[PBE+D3(BJ)] LaLuAl2O6 [I-42m]: orientationally averaged effective hole mass (harmonic average) = 1.083 mₑ
[PBEsol+SOC] pyrite-type palladium diselenide, [111] axis strained uniaxially by -3%: electronic density of states near the Fermi level (within about 0.4 eV) = 0.560 states/eV per atom
[EAM (force field)] alpha-zirconium, [0001] axis strained uniaxially by -0.5%: total energy per atom referenced to zero strain = 0.212 meV atom⁻¹, σ_uniaxial (tensile > 0) = -0.577 GPa
[EAM (force field)] hexagonal Mg2Ni (remark: doubtful: it relaxed to a cell whose proportions differ from the given one's by over 8%): V/N = 19 Å³ per atom [lab value: volume = 17.17 Å³/atom (diffraction)]
[PBE] Cs6OCl4 [R-3c], biaxially strained by -1% in the (0001) plane: V/N = 40 Å³ per atom [lab value: unstrained Cs6OCl4 (R-3c): volume = 38.18 Å³/atom (diffraction)]
[PBEsol] CuRhAl [P3m1]: V/N = 13 Å³ per atom
[r2SCAN+D4] Ga3AlAs3P [Amm2]: E_f = -0.5 eV atom⁻¹
[LDA] BiSbTe3, isolated sheet, +6% equibiaxial in-plane strain: average nearest-neighbor distance = 3.080 angstrom, z_max − z_min of the atomic positions = 6.931 angstrom, d_min(Bi–first shell) = 3.074 angstrom, distance from bismuth to the furthest atom in its first coordination sphere = 3.245 angstrom